Simulation summary

When C₁₂H₁₀Cl₂N₆S₂Zn (space group C2/c, #15) is calculated with r²SCAN+rVV10, the formation energy relative to the convex hull is 234 meV per atom, the cohesive energy is 4.82 eV/atom and the density is 1.94 g cm⁻³. When Mg₃Fe₂O₇ (space group Cmc2₁, #36) is calculated with r²SCAN+U, the conduction-band effective mass is 17.00 m0. We ran r²SCAN on CoRhGe (space group P4/nmm) and found that its shear modulus is 53.6 GPa, its modulus of elasticity is 147 GPa, its Poisson's ratio σ is 0.38, its density is 9.77 g cm⁻³, its bulk modulus is 197 GPa and its universal elastic anisotropy (AU) is 4.0. When CaNiPN (space group P4/nmm, #129) is calculated with r²SCAN, the V/N is 13.4 Å3/atom. When barium bismuth oxide (space group R3, #146) is calculated with HSE06, the calculated band gap is 2.76 eV. When Ti₃PdO (space group I4/mcm, #140) is calculated with r²SCAN, the bulk modulus B is 175 GPa. When C12H14CdN4O7S (space group Cc) is calculated with r²SCAN + spin-orbit coupling, the band gap Eg including spin-orbit coupling (r2SCAN) is 2.69 eV. We ran r²SCAN on Bi₂TaO₅F (space group Pca2₁, #29) and found that its conduction-band effective mass is 0.56 m0. We ran r²SCAN on IrCu2Zn6 (space group P-3m1) and found that its unscreened free-carrier plasma energy ħω_p is 6.79 eV, its smallest principal Drude plasma energy ħω_p is 6.23 eV, its lowest plasmon energy is 13.39 eV, its localized surface plasmon resonance quality factor −ε1/ε2 at 633 nm is 0.59, its solar absorptance at zero transmittance is 32 % and its light transmittance τv of a 10 nm layer is 22 %. We ran r²SCAN+rVV10 on AlGeTe₃ (space group P3̄1m, #162) and found that its elastic constant C11 is 98.1 GPa, its elastic constant C12 is 27.6 GPa, its elastic constant C13 is 8.4 GPa, its elastic constant C33 is 28.5 GPa, its elastic constant C44 is 6.5 GPa and its elastic constant C15 is 2.2 GPa. When Sr2Cu3ZnGa4 (space group P-4m2) is calculated with r²SCAN, the avg. Bader charge (Sr) is 1.37 e, the avg. Bader charge (Cu) is -0.52 e, the avg. Bader charge (Zn) is -0.19 e and the avg. Bader charge (Ga) is -0.25 e. When K2Na2OsO6 (space group C2/m) is calculated with r²SCAN shifted to the HSE06 gap, the refractive index at 589 nm at 3° to the c axis is 2.29, the 589 nm index of refraction with vibration direction approximately normal to (100) is 2.32 and the n (E ∥ b, λ = 589 nm) is 2.39. We ran r²SCAN on PtAu2Zn3 (space group C2/c) and found that its N(EF) with SOC is 0.30 per eV per atom. We ran HSE06 on Mn₂V₃Te₈ (space group C2/m, #12) and found that its calculated band gap is 0.00 eV. We ran r²SCAN on Fr3(SO4)2 (space group C2/m) and found that its electron effective mass at 4° from the c axis is 5.2 m0 and its electron mass in a direction 4° away from the perpendicular to the b–c plane is 46 m0. When CrCo₃Ni₁₂ (space group P4/mmm, #123) is calculated with r²SCAN, the Cr atomic magnetic moment μ(Cr) is 2.65 μ_B. When C₁₅H₁₈O₂S (space group P2₁, #4) is calculated with r²SCAN+rVV10, the number of 2p electrons per carbon atom in filled states is 2.9, the normalized first moment of the occupied C 2p projected density of states about the VBM is -5.16 eV, the number of 1s electrons per hydrogen atom in filled states is 0.7, the normalized first moment of the occupied H 1s projected density of states about the VBM is -5.99 eV, the number of 2p electrons per oxygen atom in filled states is 4.6 and the normalized first moment of the occupied O 2p projected density of states about the VBM is -4.51 eV. When Y8CuAs3Te4 (space group R-3m) is calculated with r²SCAN+rVV10, the number of 4d electrons per yttrium atom in filled states is 2.1, the number of 3d electrons per copper atom in filled states is 9.7, the DOS-weighted average of E − EF over occupied Cu 3d states is -3.24 eV, the number of 4s electrons per arsenic atom in filled states is 1.5, the DOS-weighted average of E − EF over occupied As 4s states is -11.24 eV and the number of 4p electrons per arsenic atom in filled states is 4.0. We ran r²SCAN on Sr2Cu3ZnSb4 (space group P-4m2) and found that its lightness in the CIE L*a*b* color space is 73, its a* (CIELAB colour) is -3, its CIELAB b* (+ yellow, − blue) is -5 and its C* is 6. When CuZn₂TeO₆ (space group P2₁/c, #14) is calculated with r²SCAN+U, the magnetic moment per atom is 0.00 μ_B/atom. When Sc₂ZrZn₆ (space group P6/mmm, #191) is calculated with r²SCAN, the ε2^inter(3 eV) is 8.9 and the ε2^inter(5 eV) is 10. We ran r²SCAN on Ag₂FeGeSe₄ (space group Pmn2₁, #31) and found that its magnetic moment per atom is 0.00 μ_B/atom. When FeRhIr₂ (space group I4/mmm, #139) is calculated with r²SCAN, the ε1 at 633 nm is -12 and the imaginary part of the dielectric function at 633 nm is 43. When C₁₇H₁₅CdNO₆ (space group C2/c, #15) is calculated with r²SCAN+rVV10, the electron effective mass me* along the c direction is 10 m0. When Hf₃Nb₂Sn₃ (space group P6₃/mcm, #193) is calculated with r²SCAN, the average interband ε₂ between 800 and 2500 nm is 28. We ran r²SCAN on Rb2Ge2O3 (space group I213) and found that its formation energy relative to the convex hull is 54 meV per atom, its cohesive energy is 4.11 eV/atom and its density is 4.25 g cm⁻³. We ran r²SCAN on Ta₃ReRu (space group P4/mmm, #123) and found that its plasma frequency ωp is 4.21 eV, its Fermi velocity vF (rms) is 4.57 ×10⁵ m/s, its electrical resistivity times electron MFP is 13.5 ×10⁻¹⁶ Ω m², its ωp,min is 2.43 eV, its largest principal value of ωp is 4.86 eV and its resistivity–mean free path product along the best axis is 10.1 ×10⁻¹⁶ Ω m². When TmHBrCl (space group P63mc) is calculated with r²SCAN+rVV10, the E_f is -1.93 eV/atom. When Mg3CdS4 (space group P-43m) is calculated with r²SCAN, the conduction-band density-of-states effective mass is 0.26 m0, the CB effective density of states at 300 K is 3.3e+18 cm^-3, the gap to the next-higher conduction band is 0.89 eV, the effective mass of a hole (m*h) is 1.4 m0, the valence-band density-of-states effective mass is 5.1 m0 and the hole effective density of states (Nv) at 300 K is 2.9e+20 cm^-3. When BaNi₈P₄ (space group I4/m, #87) is calculated with r²SCAN, the plasma frequency ωp is 2.85 eV, the Fermi velocity vF (rms) is 2.67 ×10⁵ m/s, the electrical resistivity times electron MFP is 18.1 ×10⁻¹⁶ Ω m², the ωp,min is 2.80 eV, the largest principal value of ωp is 2.95 eV and the resistivity–mean free path product along the best axis is 17.3 ×10⁻¹⁶ Ω m². We ran r²SCAN shifted to the HSE06 gap on NaBiWMoO₈ (space group I4̄, #82) and found that its long-wavelength limit of the optical refractive index n∞ is 2.20, its high-frequency dielectric constant is 4.85, its optical constant n at 589 nm is 2.28, its optical anisotropy Δn in the long-wavelength limit is 0.058, its birefringence Δn at 589 nm is 0.067 and its constringence is 22. We ran r²SCAN+U on Fe₇(HPO₄)₄(PO₄)₂ (space group P1̄, #2) and found that its V/N is 10.7 Å3/atom. In the lab, it shows a volume of 10.49 Å³/atom (293 K, diffraction).